Within MS0, AlCuY2 (space group No. 225) is found to have a ΔH_f of -0.33 eV per atom. Within SevenNet-0 (machine-learned potential), NiIrV (space group No. 194) (remark: without LO-TO splitting) is found to have a highest-frequency Γ mode without LO–TO splitting of 241 cm^-1. ordered In0.25Ga0.25Al0.5Sb (space group No. 115) was studied in LDA, where its bulk modulus B_0 equals 54 GPa. Within HSE06, ordered Mg0.375Cd0.125Zn0.5Se (space group No. 156) (at the lattice parameters of Mg3CdZn4S8) is found to have a theoretical E_g of 2.52 eV. NbIrCo (space group P63/mmc) was studied in r2SCAN+SOC, where its average volume per atom equals 13.8 Å^3/atom. ordered Ga0.5Al0.5As0.5Sb0.5 (space group No. 25) ((001) biaxial strain, ε = -1%) was studied in PET-OMAD-S (machine-learned potential), where its average volume per atom equals 25.5 Å^3/atom. CdMn3N (space group No. 221) (at the lattice parameters of Mn3ZnN) was studied in PBEsol (remark: without LO-TO splitting), where its highest-frequency Γ mode without LO–TO splitting equals 650 cm^-1. AgAuScY (space group No. 99) was studied in LDA, where its density of electronic states g(E) within roughly 0.2 eV on either side of the Fermi level equals 0.755 states/eV per atom and its average Fermi velocity equals 4.200 10⁵ m/s. NaMg2AlTe4 (space group I-42m) (at 1.5 GPa) was studied in HSE06+BSE, where its RI at 589 nm (incl. excitons) equals 2.764. Within r2SCAN, Mo2NbSi6 (space group No. 21) (remark: without LO-TO splitting) is found to have a highest-frequency Γ mode without LO–TO splitting of 424 cm^-1. Within TPSSh, ordered HgSe0.5Te0.5 (space group No. 156) (at the lattice parameters of Cd2SeTe) is found to have a theoretical E_g of 0.00 eV. Within WC, Y4Ca2SO7 (space group No. 160) is found to have an electron band mass of 0.73 m_e. Within PET-OMat-S (machine-learned potential), BaCrNiAs2 (space group I-4m2) (+1.2% biaxial strain in the (100) plane) is found to have a softest optical mode frequency at q = 0 (negative if unstable) of 78.78 cm^-1. IrAg3 (space group Pm-3m) was studied in r2SCAN, where its ΔH_f equals 0.43 eV per atom. Cd3SSeTe (space group No. 44) was studied in PET-OMat-S (machine-learned potential), where its shear modulus (VRH average) equals 15.12 GPa, its modulus of elasticity (Hill average) equals 40.63 GPa, its polycrystalline Poisson's ratio ν (Hill average) equals 0.343, its speed of sound (longitudinal, polycrystalline) equals 3.489 km s⁻¹, its isotropic aggregate V_S equals 1.704 km s⁻¹ and its Debye temperature from elastic constants equals 182.2 K. CuNiZn (space group No. 74) was studied in PBEsol, where its softest optical mode frequency at q = 0 (negative if unstable) equals -66.15 cm^-1. ordered CdSiP1.5Sb0.5 (space group No. 5) was studied in HSE06, where its average volume per atom equals 23.2 Å^3/atom. Y2S3 (space group R-3) (on the lattice of Sc2S3) was studied in TASK, where its theoretical E_g equals 2.82 eV. Measurements on unstrained Y2S3 (monoclinic, P21/m) find a band gap of 2.58 eV. Within PBEsol, Cu4TiTe4 (space group I-42m) (remark: doubtful) is found to have a harmonic mean of the directional hole effective masses of 0.801 m_e. epsilon-InSe (space group P-6m2) (+1.2% biaxial strain in the (0001) plane) was studied in rev-vdW-DF2 (remark: without LO-TO splitting), where its highest-frequency Γ mode without LO–TO splitting equals 213 cm^-1. Experiment gives unstrained InSe (P-6m2) a highest zone-centre phonon of 226 cm⁻¹ (Raman scattering). Within DD-r2SCANH, MnK2Cl4Br2 (space group No. 139) is found to have a theoretical E_g of 2.08 eV. Ta4Rh4Ga2BiSb (space group I-4) was studied in HSE06, where its average volume per atom equals 18.6 Å^3/atom. LiSO3F (space group C2/m) (+1.5% biaxial strain in the (001) plane, other dimensions held) was studied in CHGNet 0.3.0+D3(BJ) (machine-learned potential), where its softest optical mode frequency at q = 0 (negative if unstable) equals 85.51 cm^-1. Within HSE06, In5PN2Sb2 (space group No. 12) is found to have a ΔH_f of 0.32 eV per atom. Within HSE06, BaPdF6 (space group Fm-3m) is found to have a theoretical E_g of 4.54 eV. Within r2SCAN, InPt2Mg (space group No. 25) is found to have a density of electronic states g(E) within roughly 0.2 eV on either side of the Fermi level of 0.254 states/eV per atom and an average Fermi velocity of 10.97 10⁵ m/s. rock-salt InP (space group Fm-3m) was studied in HSE06, where its density of electronic states g(E) within roughly 0.2 eV on either side of the Fermi level equals 0.444 states/eV per atom and its average Fermi velocity equals 7.714 10⁵ m/s. Within r2SCAN+D3(BJ), wurtzite aluminum antimonide is found to have an average volume per atom of 29.1 Å^3/atom. Measurements on AlSb (F-43m) find a volume of 28.86 Å³/atom (diffraction). CsKAgSb (space group Ama2) was studied in LDA, where its electron band mass equals 0.61 m_e. Within r2SCAN, SrPd4In (space group F-43m) is found to have a mass density of 9.234 g cm⁻³, a mean nearest-neighbour distance of 2.858 Å, a lattice parameter a of 7.673 Å and a mean bond length between the Pd site and its 6 nearest neighbours of 2.713 Å. Within r2SCAN, AlGa2P2As (space group No. 119) is found to have a harmonic mean of the directional hole effective masses of 0.249 m_e. ZnCu2ICl3 (space group No. 8) was studied in LDA, where its average volume per atom equals 22.4 Å^3/atom.